Calculated properties

We ran PBE on the (11-20) surface of CaEu in P-6m2 (5.8 Å film) and found that its work function is 2.63 eV.

We ran MACE-MPA-0 (machine-learned potential) on rhombohedral scandium aluminate in R32, rhombohedral and found that its G_VRH is 97.54 GPa, its E_Hill is 249.9 GPa, its elastic constant C11 is 350.7 GPa, its elastic constant C12 is 144.8 GPa, its elastic constant C13 is 108.7 GPa and its elastic constant C33 is 297.9 GPa. Measurements on ScAlO3 (perovskite, Pnma) find a shear modulus of 140 GPa (isotropic aggregate value).

When a neutral Te vacancy (next to 3 Mg and 1 Zn) in MgZnTe2 in P3m1 (36-atom cell) is calculated with HSE06@PBE, the computed largest spacing between adjacent energy levels near the Fermi level is 2.069 eV and the computed energy separation between the highest filled and lowest empty states is 2.069 eV.

When a (010)-oriented orthorhombic O4TiV surface in Pmn21, orthorhombic (11.1 Å film) is calculated with r2SCAN (remark: doubtful: it includes the strain energy of another functional's geometry), the E_surf is 0.71 J/m^2.

We ran MS2 on a free-standing 2D crystal of 1T-hafnium disulfide (4 layers) and found that its VBM depth below vacuum is 6.55 eV.

We ran PBEsol on a (100)-oriented tetragonal PSnSr surface in P4/nmm, tetragonal (8.6 Å film) and found that its density of states within about 0.2 eV of the Fermi energy is 0.335 states/eV per atom.

When a sheet of Bi2Sb2SeTe5 is calculated with r²SCAN+D4, the electron affinity χ is 4.35 eV.

We ran PBE+D3(BJ) on a (110)-oriented zinc-blende aluminum nitride surface (6.2 Å film) and found that its electron affinity χ is 3.15 eV. In the lab, AlN (wurtzite, P63mc) shows an electron affinity of 1.9 eV (298 K).

We ran HSE06@PBE on w-boron nitride and found that its computed minimum vertical band gap is 9.989 eV. As measured, BN (hexagonal (layered), P63/mmc) has a smallest direct gap of 6.42 eV (film, 300 K, photocurrent excitation spectroscopy).

We ran PET-OMAD-S+D3(BJ) (machine-learned potential) on a (110)-oriented NaCl-type barium telluride surface (19.7 Å film) and found that its E_surf is 0.72 J/m^2.

When orthorhombic ordered In0.5Ga0.5P in Amm2, orthorhombic is calculated with PET-OMAD-S+D3(BJ) (machine-learned potential), the average volume per atom is 22.0 Å³/atom.

When the (11-20) surface of AlYO3 in P3m1 (6.6 Å film) is calculated with PBE (remark: doubtful: it includes the strain energy of another functional's geometry), the E_surf is 0.01 J/m^2.